Simulation summary

When Y2ZnSe4 (yttrium zinc selenide) (Fd-3m, No. 227) is calculated with DFT-HSE06, the theoretical smallest direct gap is 1.137 eV. We ran DFT-PBE on Mg2Zn3O5 (magnesium zinc oxide) (Imm2, No. 44) (-1.5% [100] uniaxial strain) and found that its mean electron mass is 0.24 electron masses. We ran MACE-MPA-0 (machine-learned potential) on B6P (R-3m) (at 4.5 GPa) and found that its volume is 8.7 Å³ per atom. We ran PET-MAD-S 1.6+D3(BJ) (machine-learned potential) on Ge1 O4 Sn1 (P-42_1m, No. 113) and found that its bulk modulus is 221 GPa. When AlP (aluminum phosphide) (R-3m, No. 166) is calculated with PET-MAD-S 1.6+D3(BJ) (machine-learned potential), the bulk modulus is 83 GPa. When AlP (F-43m) is measured, the bulk modulus is 95 GPa. We ran PET-OMat-S (machine-learned potential) on Ge7 Si5 (Cm, No. 8) and found that its shear modulus (Hill average) is 50.95 GPa, its Young's modulus (Hill average) is 122.9 GPa, its Poisson's ratio (Hill average) is 0.206, its Vickers hardness (empirical estimate) is 7.693 GPa, its longitudinal speed of sound in a polycrystal is 5.840 km/s and its transverse speed of sound in a polycrystal is 3.552 km/s. When a sheet of CdTeMoO6 (+0.5% biaxial strain in its plane) is calculated with DFT (LDA), the ionization potential is 8.14 eV. When PdHfO3 (palladium hafnium oxide) (R-3, No. 148) is calculated with PET-OMat-S (machine-learned potential), the elastic constant C44 is 48.96 GPa, the Poisson's ratio (Hill average) is 0.354, the longitudinal speed of sound in a polycrystal is 4.892 km/s, the transverse speed of sound in a polycrystal is 2.326 km/s and the elastic Debye temperature is 332.8 K. We ran r2SCAN+D3(BJ) on Ag2 K2 Se1 Te1 (P4mm, No. 99) (remark: without LO-TO splitting) and found that its top optical phonon is 149 cm⁻¹. We ran DFT-PBE on MnFeAs2O6 (Cm) and found that its energy of formation is -1.22 eV per atom. When Ge1 N2 Sn1 (Ima2, No. 46) (+1% equibiaxial strain in (001)) is calculated with SevenNet-l3i5 (machine-learned potential), the volume is 14.8 Å³ per atom. When S2 Si1 (P6_222, No. 180) is calculated with DFT-r2SCAN, the mean electron mass is 0.35 electron masses. When the Ru-Cu compound Ru2Cu (P4/mmm, No. 123) is calculated with DFT-PBE, the volume is 15.6 Å³ per atom. When a sheet of Sn2CO2 (+3% biaxial strain in its plane) is calculated with DFT-PBE, the electron affinity is 6.08 eV. When Hf3ZrN4 (hafnium zirconium nitride) (Imm2, No. 44) (+1% [010] uniaxial strain) is calculated with DFT-r2SCAN, the longest distance from Hf to its first shell of neighbours is 2.276 Å and the mean transverse strain is -0.182 %. When Ge3 N8 Si3 (Pm, No. 6) (+1.6% equibiaxial strain in (010)) is calculated with HSE06@PBE, the theoretical band gap is 4.52 eV. We ran DFT-PBE on SnGe (tin germanide) (R-3m, No. 166) (+2.25% [11-20] uniaxial strain) and found that its mean transverse strain is -0.539 %. We ran DFT (LDA) on HfZr6TiN8 (P2/m) (+3% uniaxial strain along [010]) and found that its density of states within about 0.4 eV of the Fermi level is 0.350 states/eV per atom. When IrCo3Si4 (iridium cobalt silicide) (Pm, No. 6) is calculated with DFT (LDA), the net moment is 0.03 μB per atom. When B3 MgSe is calculated with DFT-r2SCAN, the energy of formation is -1.47 eV per atom. As measured, MgSe (phase not stated) has a formation enthalpy of -272.9 kJ/mol, or -1.414 eV/atom. We ran r2SCAN+rVV10 on α-GeSe (Pnma) (-0.75% uniaxial strain along [001]) and found that its lattice constant a is 11.02 Å, its lattice constant b is 3.815 Å, its lattice constant c is 4.501 Å, its density is 5.325 g/cm³, its mean distance to the nearest neighbour is 2.555 Å and its shortest distance from Se to its first shell of neighbours is 2.555 Å. As measured, GeSe (Pnma) has a = 10.818, b = 3.833, c = 4.388 Å (powder XRD, on the paper's own axes). As measured, unstrained GeSe (Pnma) has a density of 5.6 g/cm³. When ZrSi5N8 (I-4) is calculated with GFN1-xTB (tight binding), the shear modulus (Hill average) is 59.31 GPa, the Young's modulus (Hill average) is 161.5 GPa, the elastic constant C11 is 249.4 GPa, the elastic constant C12 is 183.9 GPa and the elastic constant C13 is 160.9 GPa. We ran DFT-PBE on NbC (niobium carbide) (P-6m2, No. 187) (in the unit cell of NbN) and found that its density of states within about 0.2 eV of the Fermi level is 0.731 states/eV per atom and its mean Fermi velocity is 4.061 10⁵ m/s. When Pb2HfNbO6 (lead hafnium niobium oxide) (P4/mmm, No. 123) (+1% [001] uniaxial strain, lateral dimensions fixed) is calculated with DFT-PBE, the density of states at the Fermi level is 0.398 states/eV per atom.